When Y2TeH4 (R-3m) is calculated with HSEsol, the volume is 13 Å³/atom.
When BeMgSn2Sb4 (I-42m) is calculated with SCAN, the volume is 31 Å³/atom.
When Hf2V2C3N (Pmmm, no. 47) is calculated with DFT (LDA), the volume is 10 Å³/atom.
When NiZrO3 (R-3, no. 148) (+0.5% biaxial strain in the (10-10) plane) is calculated with MACE-MPA-0 (machine-learned potential), the volume is 12 Å³/atom.
We ran PET-OMat-S (machine-learned potential) on Ir2Cd3 (P-3m1, no. 164) and found that its volume is 20 Å³/atom.
We ran DFT (LDA) on Ba6MgZnO8 (R32, no. 155) and found that its volume is 18 Å³/atom.
When Ti2Mo2GeSi (P4mm, no. 99) is calculated with MACE-MPA-0 (machine-learned potential), the volume is 16 Å³/atom.
When TaMo5 (Cmmm, no. 65) (at 10 GPa) is calculated with PET-OMat-S (machine-learned potential), the volume is 16 Å³/atom.
We ran PET-MAD-S 1.6 (machine-learned potential) on Mg2ZnO3 (I4/mmm, no. 139) and found that its volume is 9 Å³/atom.
When YNbO4 (P2/c) (-2.4% uniaxial strain along [100]) is calculated with DFT-r2SCAN, the volume is 12 Å³/atom. As measured, unstrained YNbO4 (C2/c) has a volume of 12.22 Å³/atom (diffraction).
We ran DFT-r2SCAN on MgY2O4 (Imma) and found that its volume is 14 Å³/atom.
When BaSrPdPtH8 (Cm, no. 8) is calculated with MS1, the volume is 14 Å³/atom.